## LiY6Ca (P-6m2)
PBE results
bulk modulus B: 31 GPa

## bcc niobium
PBE results
bulk modulus B: 172 GPa
observed: bulk modulus 170.2 GPa (300 K)

## PtSnS4 (P-3m1)
PET-OMAD-S+D3(BJ) (machine-learned potential) results
remark: doubtful: it relaxed to a cell whose proportions differ from the given one's by over 8%
bulk modulus B: 61 GPa

## Zn2AsBr (R3m)
PET-OMat-S (machine-learned potential) results
remark: doubtful: it relaxed to a cell whose proportions differ from the given one's by over 8%
bulk modulus B: 28 GPa

## In2IrLi (Fm-3m)
vdW-DF results
bulk modulus B: 89 GPa

## HgZn3S2Se2 (Cm)
Stillinger-Weber (force field) results
bulk modulus B: 78 GPa

## GaBN2 (P3m1)
PBEsol results
bulk modulus B: 246 GPa

## Ba2SrTi3O9 (P3m1)
rigid-ion Morse (force field) results
remark: doubtful
bulk modulus B: 164 GPa

## rock-salt GeSe (Fm-3m)
PBE+SOC results
bulk modulus B: 59 GPa
observed: GeSe (Pnma): bulk modulus 37.9 GPa

## CaNbAsO6 (P312)
PBE results
bulk modulus B: 104 GPa

## CuAgIr (P3m1)
PET-OMat-S (machine-learned potential) results
bulk modulus B: 174 GPa

## PdCoLaSi2 (I-4m2)
PET-OMat-S (machine-learned potential) results
bulk modulus B: 113 GPa

## ordered Cs0.5Na0.5I (P-3m1)
MACE-MPA-0 (machine-learned potential) results
bulk modulus B: 11 GPa

## Sn2KAsBr2 (P-6m2)
SevenNet-l3i5 (machine-learned potential) results
bulk modulus B: 24 GPa

## simple cubic Ge (Pm-3m)
r²SCAN results
bulk modulus B: 81 GPa
observed: Ge (diamond, Fd-3m): bulk modulus 75 GPa (300 K)

## Al2Cu5Ni (R-3m)
EAM (force field) results
bulk modulus B: 116 GPa

## V3HfN4 (P4/mmm)
SevenNet-l3i5 (machine-learned potential) results
bulk modulus B: 377 GPa

## LuGa3O6 (R3)
SevenNet-l3i5 (machine-learned potential) results
bulk modulus B: 170 GPa

## InTi3N4 (Pm-3m)
SevenNet-l3i5 (machine-learned potential) results
bulk modulus B: 280 GPa

## CrFeCo2N4 (Cm)
MACE-MPA-0 (machine-learned potential) results
bulk modulus B: 84 GPa

## ReSTe (P-6m2)
PBE+D3(BJ) results
bulk modulus B: 51 GPa

## AlB5As6 (P-6m2)
PBE+D3(BJ) results
bulk modulus B: 57 GPa

## In7AlAs6Sb2 (Pm)
PET-OMat-S (machine-learned potential) results
bulk modulus B: 46 GPa

## Ti2CdSiO6 (P-3m1)
PET-OMat-S (machine-learned potential) results
bulk modulus B: 146 GPa

## Ag3Ni2Sr (P6/mmm)
MACE-MPA-0 (machine-learned potential) results
bulk modulus B: 67 GPa

## AlGa2ScS6 (R3)
SevenNet-l3i5+D3(BJ) (machine-learned potential) results
bulk modulus B: 93 GPa

## w-BN (P63mc)
LDA results
bulk modulus B: 402 GPa
observed: bulk modulus 400 GPa (wurtzite, 300 K)

## lanthanum arsenide (P6_3/mmc), started as NiAs type
SevenNet-0 (machine-learned potential) results
bulk modulus B: 59 GPa
observed: LaAs (Fm-3m): bulk modulus 92 GPa

## AgO4I (I-42m)
vdW-DF-C09 results
bulk modulus B: 49 GPa

## CrNbVN3 (P-62c)
PET-OMat-S (machine-learned potential) results
bulk modulus B: 282 GPa

## In4Te2SeS (P3m1)
PET-OMat-S+D3(BJ) (machine-learned potential) results
bulk modulus B: 27 GPa

## Cu2InGaO4 (P2/m)
MACE-MPA-0 (machine-learned potential) results
bulk modulus B: 129 GPa